Calculated properties

At the GGA-PBE level, Mo2C (dimolybdenum carbide) in Pbcn shows a D(E) averaged from about 0.4 eV below to about 0.4 eV above E_F of 0.590 states/eV per atom.
At the GGA-PBE level, Lu3ScAg4 in Im-3m (constrained to the ScCd3Ag4 lattice) shows a mean nearest-neighbour (NN) spacing of 2.945 Å and an average Lu-site bond length (8 nearest neighbors) of 2.945 Å.
According to r2SCAN meta-GGA, HfZr3O8 in C2/m has an average Zr-site bond length (6 nearest neighbors) of 2.107 Å.
At the Stillinger-Weber (force field) level, ordered Cd0.5Hg0.5Te in P3m1 (uniaxial [11-20] strain of +1%, laterally clamped) shows an energy difference ΔE with respect to the unstrained lattice of 0.717 meV atom⁻¹ and a tension-positive uniaxial stress of 0.661 GPa.
At the GGA-PBEsol level, Ba2CaTi3O9 in Cmmm shows an arithmetic mean of the Voigt and Reuss shear moduli of 104.1 GPa, a Hill-averaged Young's modulus of 262.6 GPa, a ν (Hill average) of 0.261, a polycrystalline P-wave velocity of 7.647 km/s and a transverse sound velocity v_t of the polycrystalline aggregate of 4.351 km/s.
According to DFT-LDA, Hf4Zr3C3N4 in I4mm has a D(E) averaged from about 0.4 eV below to about 0.4 eV above E_F of 0.239 states/eV per atom.
According to GGA-PBE, ordered Li4Si0.5Ge0.5O4 in Amm2 has a hole effective mass (harmonic mean over directions) of 2.774 m_0.
At the GGA-PBEsol level, Ga4Sb3Bi in Cm (Cm atomic arrangement with 46% mixed pairs) shows a formation energy per atom of -0.1 eV atom⁻¹.
According to r2SCAN+rVV10, BN (boron nitride) in P-6m2 has an average volume per atom of 9 Å^3/atom. Experiment gives BN (F-43m) a volume of 5.91 Å³/atom (diffraction).
According to GGA-PBEsol, LaYO3 in P3m1 has a static ε_r of 22. As measured, LaYO3 (Pnma) has a static permittivity of 29 (film, La2O3 and Y2O3 combined 1:1).
According to r2SCAN meta-GGA, B1 barium sulfide has an arithmetic mean of the Voigt and Reuss shear moduli of 26.31 GPa, a Hill-averaged Young's modulus of 65.90 GPa, a C11 of 99.41 GPa, a C12 of 16.85 GPa and a C44 of 19.30 GPa.
According to DFT-LDA, VPtSi in F-43m (on the lattice of VCoSi) has a D(E) averaged from about 0.2 eV below to about 0.2 eV above E_F of 0.978 states/eV per atom, an avg. Fermi velocity v_F of 2.534 10⁵ m/s and a highest spin magnetic moment among all atomic sites of 0.000 Bohr magnetons.